Simulation summary

GGA-PBE run on α-Cs3Sb2Cl9 (P321), -2.25% biaxial strain in the (11-20) plane finished: unit cell dimension a = 7.740 Å, unit-cell parameter c = 9.275 Å, mass density = 3.240 g/cc, average nearest-neighbour interatomic distance = 2.842 Å, shortest Cs nearest-neighbour distance = 3.698 Å, distance from Cs to its farthest first-shell neighbor = 4.319 Å [measured: unstrained Cs3Sb2Cl9 (P321): a = 7.633, c = 9.345 Å (diffraction)]
GGA-PBEsol run on trigonal B3P2As (P3m1, #156) finished: unit cell dimension a = 3.258 Å, unit-cell parameter c = 7.983 Å, mass density = 3.831 g/cc, average nearest-neighbour interatomic distance = 1.968 Å
rev-vdW-DF2 run on rhombohedral carbon (C) (R-3m, #166), -1.2% biaxial strain in the (0001) plane finished: unit cell dimension a = 2.436 Å, unit-cell parameter c = 20.48 Å, mass density = 2.274 g/cc, average nearest-neighbour interatomic distance = 1.406 Å, shortest C nearest-neighbour distance = 1.406 Å, distance from C to its farthest first-shell neighbor = 1.406 Å [measured: unstrained C (hexagonal (graphite), P63/mmc): density = 2.25 g/cm³]
GGA-PBEsol run on orthorhombic CoNiGeSi (Pmm2, #25), -0.75% uniaxial strain along [100] finished: unit cell dimension a = 2.908 Å, lattice parameter b = 3.385 Å, unit-cell parameter c = 14.38 Å, mass density = 7.680 g/cc, average nearest-neighbour interatomic distance = 2.343 Å, shortest Ge nearest-neighbour distance = 2.375 Å
r²SCAN run on trigonal ordered In0.5Ga0.5Sb (P3m1, #156) finished: unit cell dimension a = 4.472 Å, unit-cell parameter c = 7.397 Å, mass density = 5.547 g/cc, average nearest-neighbour interatomic distance = 2.709 Å
GGA-PBEsol run on CSi3 (P3m1), -1.2% uniaxial strain along [0001] finished: unit cell dimension a = 3.374 Å, unit-cell parameter c = 5.854 Å, mass density = 2.770 g/cc, average nearest-neighbour interatomic distance = 2.015 Å, shortest Si nearest-neighbour distance = 1.903 Å, distance from Si to its farthest first-shell neighbor = 2.333 Å
GGA-PBEsol run on Ag2NiSn (P4/nmm), -1.5% biaxial strain in the (001) plane finished: unit cell dimension a = 4.127 Å, unit-cell parameter c = 7.534 Å, mass density = 10.17 g/cc, average nearest-neighbour interatomic distance = 2.695 Å, shortest Ag nearest-neighbour distance = 2.701 Å, distance from Ag to its farthest first-shell neighbor = 3.315 Å
GGA-PBE run on L11 PtCu finished: unit cell dimension a = 2.741 Å, unit-cell parameter c = 12.96 Å, mass density = 15.29 g/cc, average nearest-neighbour interatomic distance = 2.677 Å, shortest Cu nearest-neighbour distance = 2.677 Å, distance from Cu to its farthest first-shell neighbor = 2.741 Å [measured: a = 2.7, c = 12.9 Å (L1_1 (rhombohedral, ordered)); PtCu (hongshiite, R-3m): density = 15.63 g/cm³]
GGA-PBE run on orthorhombic AsTaO4 (Cmmm, #65) finished: unit cell dimension a = 6.805 Å, lattice parameter b = 7.010 Å, unit-cell parameter c = 3.135 Å, mass density = 7.103 g/cc, average nearest-neighbour interatomic distance = 2.020 Å
GGA-PBEsol run on Hf3ZrMo8 (R3m), +0.8% biaxial strain in the (0001) plane finished: unit cell dimension a = 5.350 Å, unit-cell parameter c = 25.78 Å, mass density = 10.87 g/cc, average nearest-neighbour interatomic distance = 2.793 Å, shortest Hf nearest-neighbour distance = 3.086 Å, distance from Hf to its farthest first-shell neighbor = 3.270 Å
GGA-PBE run on orthorhombic strontium zirconate (SrZrO3) (Imma, #74), -1.6% biaxial strain in the (001) plane finished: unit cell dimension a = 5.763 Å, lattice parameter b = 8.092 Å, unit-cell parameter c = 5.925 Å, mass density = 5.453 g/cc, average nearest-neighbour interatomic distance = 2.175 Å, shortest Zr nearest-neighbour distance = 2.084 Å [measured: unstrained SrZrO3 (Pnma): density = 5.45 g/cm³]
r²SCAN run on orthorhombic HfZr2TiO8 (C222, #21), -3% uniaxial strain along [100] finished: unit cell dimension a = 5.407 Å, lattice parameter b = 10.52 Å, unit-cell parameter c = 5.667 Å, mass density = 5.532 g/cc, average nearest-neighbour interatomic distance = 2.005 Å, shortest Hf nearest-neighbour distance = 2.061 Å
GGA-PBE run on Nb3VCN3 (Pmm2), -2% uniaxial strain along [010] finished: unit cell dimension a = 3.099 Å, lattice parameter b = 4.287 Å, unit-cell parameter c = 6.240 Å, mass density = 7.685 g/cc, average nearest-neighbour interatomic distance = 2.117 Å, shortest Nb nearest-neighbour distance = 2.143 Å
r²SCAN run on monoclinic ZrTi3Si3Ge (Pm, #6), -1.2% biaxial strain in the (001) plane finished: unit cell dimension a = 5.052 Å, lattice parameter b = 3.655 Å, unit-cell parameter c = 6.769 Å, mass density = 5.205 g/cc, average nearest-neighbour interatomic distance = 2.515 Å, shortest Zr nearest-neighbour distance = 2.612 Å
GGA-PBEsol run on CaCu2ZrS4 (Pc) finished: unit cell dimension a = 6.278 Å, lattice parameter b = 6.775 Å, unit-cell parameter c = 6.507 Å, mass density = 4.671 g/cc, average nearest-neighbour interatomic distance = 2.352 Å, cell angle beta (conventional cell) = 96.61 deg
GGA-PBE run on WZ indium phosphide finished: unit cell dimension a = 4.203 Å, unit-cell parameter c = 6.896 Å, mass density = 4.589 g/cc, average nearest-neighbour interatomic distance = 2.576 Å, shortest P nearest-neighbour distance = 2.576 Å, distance from P to its farthest first-shell neighbor = 2.584 Å [measured: InP (F-43m): density = 4.787 g/cm³ (300 K); InP (P63mc): a = 4.142, c = 6.801 Å (nanostructure, X-ray diffraction)]
GGA-PBE run on trigonal ordered Mg0.5Zn0.5O (P3m1, #156), +0.8% biaxial strain in the (0001) plane finished: unit cell dimension a = 3.322 Å, unit-cell parameter c = 15.52 Å, mass density = 4.089 g/cc, average nearest-neighbour interatomic distance = 2.002 Å, shortest Zn nearest-neighbour distance = 2.005 Å, distance from Zn to its farthest first-shell neighbor = 2.025 Å
rev-vdW-DF2 run on trigonal In2Al4N5Sb (P3m1, #156), at 1 GPa finished: unit cell dimension a = 3.192 Å, unit-cell parameter c = 19.49 Å, mass density = 5.111 g/cc, average nearest-neighbour interatomic distance = 2.021 Å, shortest In nearest-neighbour distance = 2.066 Å, distance from In to its farthest first-shell neighbor = 2.263 Å
GGA-PBE run on Tm2V5Rh3 (Ibam) finished: unit cell dimension a = 10.01 Å, lattice parameter b = 11.94 Å, unit-cell parameter c = 5.883 Å
r²SCAN run on orthorhombic ordered W0.5Mo0.5N (Pmm2, #25) finished: unit cell dimension a = 2.860 Å, lattice parameter b = 2.872 Å, unit-cell parameter c = 4.967 Å, mass density = 12.53 g/cc, average nearest-neighbour interatomic distance = 2.171 Å, shortest W nearest-neighbour distance = 2.154 Å
GGA-PBEsol run on cubic Cu6FeGeS8 (F-43m, #216) finished: unit cell dimension a = 10.36 Å, mass density = 4.577 g/cc, average nearest-neighbour interatomic distance = 2.225 Å, shortest Fe nearest-neighbour distance = 2.178 Å, distance from Fe to its farthest first-shell neighbor = 2.178 Å
r²SCAN run on monoclinic ordered Hg0.5Zn0.5S (Cm, #8) finished: unit cell dimension a = 14.78 Å, lattice parameter b = 3.966 Å, unit-cell parameter c = 9.621 Å, mass density = 6.051 g/cc, average nearest-neighbour interatomic distance = 2.411 Å, cell angle beta (conventional cell) = 105.5 deg
GGA-PBEsol run on wurtzite copper(I) chloride finished: unit cell dimension a = 3.715 Å, unit-cell parameter c = 6.187 Å, mass density = 4.447 g/cc, average nearest-neighbour interatomic distance = 2.272 Å, smallest separation between any copper atom and another atom = 2.272 Å [measured: a = 3.91, c = 6.42 Å (high-temperature form, above 412 C); CuCl (nantokite, F-43m): density = 4.138 g/cm³ (298 K, X-ray density)]
GGA-PBE run on CoPd (R-3m), +0.75% uniaxial strain along [0001] finished: unit cell dimension a = 2.675 Å, unit-cell parameter c = 12.98 Å, mass density = 10.23 g/cc, average nearest-neighbour interatomic distance = 2.659 Å, shortest Co nearest-neighbour distance = 2.659 Å, distance from Co to its farthest first-shell neighbor = 2.675 Å